Calculations on the point defect Mg(Al) in AlSb [No. 36] (biaxial ε∥ = +0.5% on (11-20), doping level 1/16) with PBEsol yield a lattice constant a of 4.333 Å, a lattice constant b of 7.570 Å, a lattice constant c of 7.196 Å, a mean distance from the doped site to its 4 nearest neighbours of 2.767 Å and a change in volume per atom of -0.025 %. With r2SCAN, we obtain for ordered Sc0.6In0.4N [No. 12] a theoretical band gap of 1.81 eV. Calculations on Ce substituting for In (site 2 of 2) in bixbyite In2O3 [Ia-3] (1 in 16) with PBEsol yield a lattice constant a of 10.23 Å, a mean distance from the doped site to its 6 nearest neighbours of 2.264 Å and a change in volume per atom of 2.156 %. Calculations on the point defect Se(P) (site 2 of 2) in ordered AlAs0.5P0.5 [No. 156] (site fraction 1/8) with LDA yield a lattice constant a of 3.933 Å, a lattice constant c of 12.80 Å, a mean distance from the doped site to its 4 nearest neighbours of 2.519 Å and a change in volume per atom of 0.657 %. With PBE, we obtain for the (11-20) surface of AgAl [R-3m] (8.9 Å film) a surface energy of 0.84 J/m2. Calculations on the HfSiC2 (11-20) surface [No. 160] (thickness t = 9.8 Å) with r2SCAN yield a surface energy of 1.52 J/m2. Calculations on the point defect O(N) (site 2 of 3) in Ga2NAs [No. 156] (11.1% O doping) with PBEsol yield a density of states within about 0.4 eV of the Fermi level of 0.113 states/eV per atom. With PET-OMat-S (machine-learned potential), we obtain for In3GaSe2TeS [P31m] (remark: doubtful: it includes the strain energy of another functional's geometry) an energy of mixing from In3GaSe2S2 and In3GaSe2Te2 in the P3m1 structure of -4.212 meV/atom. Calculations on the point defect As(Ga)[0] in InGaSbAs [No. 156] (36 atoms/cell) with PBE yield a mean outward shift of the defect site's first shell of neighbours of 0.110 Å and a largest shift of a host atom of 0.121 Å. With PBE, we obtain for P substituting for S in Au2S [Pn-3m] (1 in 8) a lattice constant a of 5.332 Å, a mean distance from the doped site to its 4 nearest neighbours of 2.285 Å and a change in volume per atom of 0.407 %. Calculations on a nanosheet of InSb2S4Cl [No. 12] (1 ML) with LDA yield an ionization energy of 6.18 eV. With PBEsol, we obtain for Ti2AlN [P63/mmc] a density of states within about 0.4 eV of the Fermi level of 0.454 states/eV per atom. Calculations on the omega-phase Ti (0001) surface (thickness t = 10.3 Å) with PBEsol yield a work function of 3.69 eV. In experiments on Ti (P63/mmc), the work function is 4.45 eV ((0001) face). With PBE, we obtain for the point defect Vac(Ge)[0] in GeO2 [No. 96] (24 atoms/cell) a net spin moment of the cell of 4 μB. Calculations on Co2Ni2CuPd3 [No. 25] with PBEsol (remark: doubtful: it includes the strain energy of another functional's geometry) yield an energy of mixing from CoNiCu2 and CoNiPd2 in the Pmm2 structure of -22.36 meV/atom. With PBE+D3(BJ), we obtain for a nanosheet of 3R-NbS2 (2-layer slab) a work function of 6.11 eV. Calculations on the point defect Vac(Y)[0] in YN [No. 194] (48-site supercell, μ_N at the N-rich limit) with r2SCAN+D3(BJ)-ATM yield a defect formation energy of 6.04 eV. With MACE-MPA-0 (machine-learned potential), we obtain for Ta2O5 [Pbam] (remark: doubtful: it relaxed to a cell whose proportions differ from the given one's by over 8%) a bulk modulus of 41 GPa. Calculations on the NbMo (100) surface [No. 65] (thickness t = 4.8 Å) with PET-MAD-S 1.6 (machine-learned potential) yield a surface energy of 2.95 J/m2. With SevenNet-l3i5 (machine-learned potential), we obtain for the IrCoGeSi (001) surface [No. 4] (thickness t = 4.8 Å) a surface energy of 1.44 J/m2. With rVV10, we obtain for Hf5WMo2N8 [No. 6] a density of states within about 0.4 eV of the Fermi level of 0.292 states/eV per atom. Calculations on the CaCd2Sb2 (10-11) surface [No. 164] (thickness t = 10.6 Å) with PBE+D3(BJ) yield an ionization energy of 4.27 eV. Calculations on galena (PbS) with PBE yield a theoretical band gap of 0.30 eV. When it is measured, the band gap is 0.41 eV (direct). Calculations on a nanosheet of MoSeTe [No. 164] (1 ML) with revTPSS yield a theoretical smallest direct gap of 1.343 eV. Calculations on a neutral Hg vacancy in Cd2HgS3 [I-4m2] (under +1% of biaxial strain in the (001) plane, 30-atom cell) with PBEsol (remark: doubtful) yield a net spin moment of the cell of 0.405 μB and a largest spin moment on one atom of 0.029 μB. Calculations on the point defect Vac(Ta)[0] in 2H-TaS2 [No. 194] (24 atoms/cell) with PBE+D3(BJ) (remark: doubtful) yield a density of states within about 0.4 eV of the Fermi level of 0.590 states/eV per atom. Calculations on the point defect P(O) (next to 1 Hf and 2 Ti) in Hf3Ti3N4O6 [No. 38] (site fraction 1/18) with r2SCAN yield a net spin moment of the cell of 1 μB and a largest spin moment on one atom of 0.291 μB. Calculations on the point defect Vac(Mg)[0] (next to 9 Mg and 3 Pb) in Mg5Pb [No. 155] (24 atoms/cell) with TPSS (remark: doubtful) yield a density of states within about 0.4 eV of the Fermi level of 0.441 states/eV per atom. With LDA, we obtain for the rutile SnO2 (001) surface [No. 136] (thickness t = 4.9 Å) (remark: doubtful: it includes the strain energy of another functional's geometry) a surface energy of 2.53 J/m2. With LDA, we obtain for the point defect Se(S) in HfSTe [No. 187] (site fraction 1/8) (remark: doubtful: it includes the strain energy of another functional's geometry) a substitution energy of 0.45 eV. With r2SCAN+D3(BJ), we obtain for InGaSSe [P63mc] an energy of formation of -0.70 eV/atom. Calculations on La3YAl4O12 [No. 229] with LDA (remark: doubtful: it includes the strain energy of another functional's geometry) yield an energy of mixing from LaAlO3 and YAlO3 in the Pm-3m structure of 3.208 meV/atom.